* delafossite CuLaO2 (No. 166), (11-20) surface plane, film 7.6 angstroms in thickness: HSE06 theoretical smallest direct gap 3.482 eV
* monoclinic KO3Cl (P21/m), (010) surface, 8.4 Å film: PBE0@PBE theoretical smallest direct gap 7.670 eV; vs lab value: bulk KO3Cl (P21/m): band gap = 8.0 eV (reflection and photoemission yield spectra)
* BiS2 (No. 12), (001) surface plane, film 13.2 angstroms in thickness: PBEsol theoretical smallest direct gap 1.298 eV
* ordered W0.25Mo0.75S2 (No. 6), 2D form, 2 layers thick: PBE theoretical smallest direct gap 1.518 eV
* 3R-MoS2, 2D form, layer number N = 1: LDA theoretical smallest direct gap 1.767 eV
* InSc2YN4 (No. 119), (100) surface plane, film 11.6 angstroms in thickness: LDA theoretical smallest direct gap 0.950 eV
* alpha-quartz SiO2 (No. 152): PBE theoretical smallest direct gap 6.140 eV; vs lab value: SiO2 (P42/mnm): optical gap = 8.75 eV (single crystal, 290 K, optical absorption threshold)
* ordered In0.5Ga0.5N (No. 26), (010) surface plane, film 17.7 angstroms in thickness: HSE06@PBE theoretical smallest direct gap 1.275 eV; vs lab value: In0.5Ga0.5N (alloy, wurtzite, P63mc): band gap = 1.75 eV (film, 295 K, optical absorption)
* w-BN (P63mc), (11-20) surface, 3.8 Å film: HSE03 theoretical smallest direct gap 3.832 eV; vs lab value: BN (hexagonal (h-BN), P63/mmc): smallest direct gap = 6.4 eV (film, 300 K, photocurrent spectroscopy)
* ordered InTe0.5Se0.5 (No. 156), 2D form, layer number N = 1: PBEsol+D3 theoretical smallest direct gap 1.119 eV
* GaSc2N3 (No. 36), (100) surface plane, film 16.1 angstroms in thickness: HSE06 theoretical smallest direct gap 1.861 eV
* LiInTe2 (P3m1): HSE06 theoretical smallest direct gap 0.696 eV; vs lab value: LiInTe2 (chalcopyrite, I-42d): band gap = 1.46 eV